When ReSeBr3 (space group C2/m) is calculated with HSE06, the computed minimum direct energy gap is 0.95 eV.
When MoSi2-type TaNi2 is calculated with PBE, the heat of formation is -0.34 eV per atom.
We ran r2SCAN on the Hf-Mo-Os compound Hf2Mo3Os (space group P63/mmc) and found that its mass per unit volume is 13.19 g/cm³, its cohesive energy is 6.56 eV per atom and its DOS at E_F is 0.65 per eV per atom.
When potassium aurate(III) (space group Immm) (compare: structure) is calculated with PBE, the volume per atom (PBE) is 20.66 A^3/atom and the PBE formation energy is -0.820 eV per atom. In experiments on KAuO2 (Pmmm), the volume is 15.75 Å³/atom (diffraction).
When magnesium nickel oxide (MgNi2O3) (space group I4/mmm) is calculated with r2SCAN, the heat of formation is -1.78 eV per atom.
When europium zinc titanium oxide (Eu2ZnTiO6) (space group R3) is calculated with r2SCAN, the mass per unit volume is 7.07 g/cm³ and the cohesive energy is 5.65 eV per atom.
When Li2MnF4 (space group P21/c) is calculated with r2SCAN+U, the total magnetic moment per atom is 0.00 Bohr magnetons per atom.
When GeTa4Te4 (space group Ibam) is calculated with PBE, the mass per unit volume is 7.94 g/cm³, the cohesive energy is 5.47 eV per atom and the DOS at E_F is 0.11 per eV per atom.
When Mg2TiF6 (space group P42/mnm) is calculated with r2SCAN, the computed band gap is 1.21 eV.
When Li2EuBO4 (space group I-42m) is calculated with the free ion's multiplets, the free-ion μ_eff of the f ion at 300 K is 3.1 Bohr magnetons.
We ran PBE on BeAl2SeS3 (space group Ima2) and found that its mass per unit volume is 3.24 g/cm³, its energy relative to competing phases is 49 meV per atom and its cohesive energy is 4.17 eV per atom.
We ran r2SCAN on Ni3BiSbSe2 (space group R-3m) and found that its mass per unit volume is 8.45 g/cm³, its cohesive energy is 3.56 eV per atom and its DOS at E_F is 0.42 per eV per atom.
We ran r2SCAN on magnesium cadmium manganese telluride (MgCdMnTe3) (space group P3m1) and found that its total magnetic moment per atom is 0.00 Bohr magnetons per atom.
When cubic dimagnesium silicide is calculated with HSEsol, the computed band gap is 0.50 eV. Experiment gives it a band gap of 0.8 eV (approximate value).
When CsFeSnSe3 (space group Fmmm) is calculated with r2SCAN+rVV10, the total magnetic moment per atom is 0.00 Bohr magnetons per atom.
When WO2Br2 (space group Cc) is calculated with optB86b-vdW, the heat of formation is -1.49 eV per atom. Experimentally, WO2Br2 (phase not stated) has a formation enthalpy of -170.3 kcal/mol, or -1.477 eV/atom (298 K).
When Ca2Pt6B3 (space group P-6m2) is calculated with r2SCAN, the average volume per atom is 14.8 A^3/atom.
When lead bromide chloride (space group P-62m) is calculated with GLLB-SC, the computed energy gap at the GLLB-SC level is 4.73 eV.
We ran PBEsol+DMFT at 600 K on NaCo2As3O10 (space group P-1) and found that its proportion of states on the magnetic ions at that gap's poorer edge is 7 %.
When the Mg-Ta-Ir-Pt compound MgTaIrPt (space group Cm) is calculated with r2SCAN, the bulk modulus B_0 is 157 GPa.
When Lu2MnSi4 (space group Amm2) is calculated with r2SCAN, the average volume per atom is 17.2 A^3/atom.
When elpasolite Cs2NaBiBr6 is calculated with r2SCAN+rVV10, the average volume per atom is 36.4 A^3/atom.
We ran r2SCAN+rVV10 on Sc2ZrAs2Se2 (space group P21/m) and found that its computed band gap is 0.00 eV.
We ran r2SCAN on Ta5B6 (space group Cmmm) and found that its mass per unit volume is 13.76 g/cm³, its energy relative to competing phases is -1 meV per atom, its cohesive energy is 7.84 eV per atom and its DOS at E_F is 0.23 per eV per atom.